Simulation summary

With DFT (PBE), we obtain for CsCl-type YZn an average volume per atom of 23 Å³ per atom. Measurements on it find a volume of 22.56 Å³/atom (diffraction). Calculations on SrHfBi2Sb4 [P4/mmm] with LDA (VWN) yield a computed energy gap of 0.0 eV. Calculations on TiMoN2 [P-3m1] with PET-MAD-S 1.6 (machine-learned potential) (remark: without LO-TO splitting) yield a highest phonon wavenumber at q = 0 (without LO–TO splitting) of 553 cm-1. Calculations on Cd₃SrF₈ [Pm3̄m] (under 6 GPa pressure) with HSE06@PBE yield a computed energy gap of 5.8 eV. With PET-OMat-S (machine-learned potential), we obtain for ordered CdSe₀.₅Te₀.₅ [R3m] ((0001) in-plane biaxial strain of -1.5%) a strain energy Es of 3.351 meV atom⁻¹ and an average in-plane stress (tensile positive) of -1.079 GPa. Calculations on perovskite-type Rh₃ErC with DFT (r2SCAN) yield a frequency of the lowest Γ-point optical mode (negative values denote imaginary frequencies) of 107.7 cm-1. With DFT (PBE), we obtain for ordered Hf₀.₂₅Zr₀.₂₅Ti₀.₅O₂ [C222] (uniaxially strained by -3% along [010]) a me* of 0.75 mₑ. With TASK, we obtain for ordered Al₀.₇₅Ga₀.₂₅P [Cm] a computed Eg^dir of 2.652 eV.